Simulation summary

NbWS4 [P-6m2], N substituting for S (next to 3 W), 1 in 16 | PBE+D3(BJ) | substitution energy 1.90 eV
AlIn3Sb4 [P3m1], Sb_In^× defect (site 3 of 3), supercell size: 32 atoms, reference: pure elements | PET-MAD-S 1.6 (machine-learned potential) | defect formation enthalpy ΔHf 1.46 eV
CoPAs2Cl2 [C2], ultrathin sheet, 2 monolayers | rev-vdW-DF2 | highest spin magnetic moment among all atomic sites 1.498 Bohr magnetons
SO6I2 [C2/c], ultrathin sheet, 1 layer thick | PBEsol | valence band maximum below the vacuum level 7.41 eV
CrGeTe2 [Pnnm], (001) surface, 8.1 Å film | PBE | WF 4.28 eV
wurtzite GaP | PBE | theoretical max. energy gap near EF 1.440 eV | theoretical HOMO-LUMO energy gap ΔEHL 1.440 eV; vs observed: GaP (wurtzite, P63mc): band gap = 2.13 eV (nanostructure, 4 K)
(001)-oriented AlZr2N3 surface [I4/mmm], film thickness 20.0 Å | PBE (remark: doubtful: it includes the strain energy of another functional's geometry) | γ_surf 1.53 J m⁻²
VReSeS3, sheet | PBE (remark: doubtful) | valence band maximum below the vacuum level 5.19 eV
YNiAl [P-62m] | PBEsol | mean density of states in a window of roughly ±0.4 eV centred on EF 0.727 states/eV per atom
(11-20)-oriented Al2GaSb3 surface [P3m1], film thickness 8.8 Å | r2SCAN | conduction band minimum below the vacuum level 4.02 eV
Sn2TiS2Se4 [P3m1] | PBE+D3(BJ) | lattice parameter along the a axis 3.671 Å | unit-cell parameter c 17.69 Å
ThOSe [P4/nmm], neutral O vacancy, 24-atom cell, from the pure elements | PBEsol | defect formation enthalpy ΔHf 6.06 eV
Cd2HgSSe2 [Imm2] | Stillinger-Weber (force field) (remark: without LO-TO splitting) | ω_max(Γ) 353 cm⁻¹
SnGe3Si8 [P3m1], V_Ge^× defect (site 2 of 3), supercell size: 36 atoms, reference: pure elements | optB88-vdW (remark: doubtful: it includes the strain energy of another functional's geometry) | defect formation enthalpy ΔHf 2.44 eV
Th2SiGeO8 [I-4m2] | HSE06+D3(BJ) | theoretical max. energy gap near EF 6.290 eV | theoretical HOMO-LUMO energy gap ΔEHL 6.290 eV
TiHfC2 [P4/mmm] | PW91 | mean density of states in a window of roughly ±0.2 eV centred on EF 0.149 states/eV per atom
CoFe [Cmmm], (100) surface, 8.3 Å film | r2SCAN | WF 3.81 eV
(110)-oriented AlMn3 surface [Fm-3m], film thickness 6.1 Å | PBE (remark: not the ground state; doubtful) | mean NN distance 2.457 Å | film thickness measured between the outermost atomic centers 4.696 Å | shortest interatomic distance d_min 2.410 Å
(110)-oriented InCuAuCo surface [F-43m], film thickness 4.3 Å | AM05 | mean density of states in a window of roughly ±0.2 eV centred on EF 1.249 states/eV per atom
BiSbSe3 [R3m], ultrathin sheet, 1 layer thick | PBE+D3(BJ) | cleavage energy 0.41 J m⁻²
TiHfZn2Cu4Se8 [C2] | PET-MAD-S 1.6 (machine-learned potential) | incompressibility 66 GPa
(111)-oriented Fe surface [Fm-3m], film thickness 3.9 Å | PBE (remark: doubtful) | mean density of states in a window of roughly ±0.2 eV centred on EF 2.089 states/eV per atom
Zn3SSe2 [P3m1], (11-20) surface, 8.0 Å film | HSE06@PBE | theoretical smallest valence-to-conduction band gap at the same k-point 3.000 eV
MgV2O6 [C2/m], neutral O vacancy (2-fold site), 27-atom cell | PBEsol (remark: doubtful) | highest spin magnetic moment among all atomic sites 0.924 Bohr magnetons